Calculated properties

BaZnC2O6 in R-3m was studied in r2SCAN-L, where its calculated band gap equals 3.42 eV.

monoclinic GeAs in C2/m was studied in LDA, where its calculated band gap equals 0.25 eV. As measured, GeAs (C2/m) has a band gap of 0.8 eV (monoclinic layered, single crystal, 77 K, scanning tunnelling spectroscopy).

Hf<sub>4</sub>Au<sub>4</sub>BiSb<sub>3</sub> in Fmm2 was studied in OFR2, where its calculated band gap equals 0.00 eV.

Within LDA, manganese tetraboride in Immm (uud state) is found to have a calculated band gap of 0.00 eV.

Sm2CN2O2 in P-3m1 was studied in PBEsol+SOC, where its calculated band gap equals 0.00 eV.

Within rev-vdW-DF2, Cu<sub>2</sub>CdSiSe<sub>2</sub>Te<sub>2</sub> in Fmm2 (-0.75% (100) biaxial strain) is found to have a calculated band gap of 0.23 eV.

Within revPBE0, lead metastannate in C2/m (+0.75% (001) biaxial strain) (remark: doubtful: the k-points may have missed a band edge, or a crossing of bands) is found to have a calculated band gap of 3.79 eV. Experiment gives unstrained PbSnO3 (Fd-3m) a band gap of 2.8 eV (powder, UV-vis diffuse reflectance).

MgCaSTe in Amm2 (in the MgCdSTe lattice) was studied in HSE06, where its calculated band gap equals 1.96 eV.

PbCdF4 in P4/mmm (at 10 GPa) was studied in M06-HF, where its calculated band gap equals 11.79 eV.

CrCo3S4 in P-43m (-1% biaxial strain in the (001) plane) was studied in PBEsol+DMFT, where its calculated band gap equals 0.00 eV.

epsilon-niobium nitride (pressure: 1.5 GPa, input structure: P63/mmc) was studied in HSE06, where its calculated band gap equals 0.00 eV. In experiments on NbN (Fm-3m) at ambient pressure, the band gap is 0 eV (a metal, no gap).

Within HSE06, Tl<sub>2</sub>YBiS<sub>4</sub> in P2/m (in the K<sub>2</sub>YBiS<sub>4</sub> lattice) is found to have a calculated band gap of 1.40 eV.